DFT results

- CaY2ZrO6 [R3, no. 146], titanium substitutional on yttrium (site 2 of 2), 1 in 8: DFT-HSE06 (remark: doubtful: it includes the strain energy of another functional's geometry) substitution energy 2.34 eV
- Ti3Co2Cu [P4/mmm, no. 123], (110) surface, 8.3 Å film: DFT-r2SCAN (remark: doubtful) work function 4.03 eV
- Na2LiSc6Nb3N12 [Fmm2, no. 42]: DFT-PBEsol transverse speed of sound in a polycrystal 4.747 km/s, elastic Debye temperature 701.7 K
- trimagnesium dinitride [P6_3/mmc, no. 194], (10-10) surface, 6.0 Å film: HSE12 ionization potential 4.11 eV
- ordered GeSe0.5Te0.5 [Cm, no. 8], (010) surface, 6.1 Å film: LAK (remark: doubtful: it includes the strain energy of another functional's geometry) surface energy 0.30 J/m2
- MgCdZn8Te10 [P1, no. 1], neutral missing zinc atom (site 2 of 8), 40-atom cell: DFT-HSE06 (remark: doubtful: the moment doesn't fit the electron count, so bands are partly filled on this k-mesh) calculated widest gap near the Fermi level 1.711 eV, calculated gap between filled and empty levels 0.000 eV, net spin moment of the cell 1 μB, largest spin moment on one atom 0.216 μB
- RaI4 [P-1, no. 2], (100) surface, 5.8 Å film: DFT-r2SCAN electron affinity 4.26 eV
- SrGaAlSe4 [P4/nbm, no. 125], (101) surface, 4.8 Å film: PET-OMat-S+D3(BJ) (machine-learned potential) surface energy 0.42 J/m2
- TiBiSe2 [P-6m2, no. 187]: DFT-r2SCAN magnetic moment 0.22 μB/atom
- tin(II) sulfide [I4/m, no. 87]: DFT-PBEsol calculated band gap 0.68 eV [expt.: SnS (orthorhombic, Pnma): band gap = 1.07 eV (ceramic)]
- BaTaRuAs2 [I-4m2, no. 119], gallium substitutional on arsenic, 1 in 10: r2SCAN+SOC (remark: doubtful: it includes the strain energy of another functional's geometry) substitution energy 1.40 eV
- LaIrAl3 [I4mm, no. 107], (100) surface, 4.3 Å film: BLYP (remark: doubtful: it includes the strain energy of another functional's geometry) surface energy 0.90 J/m2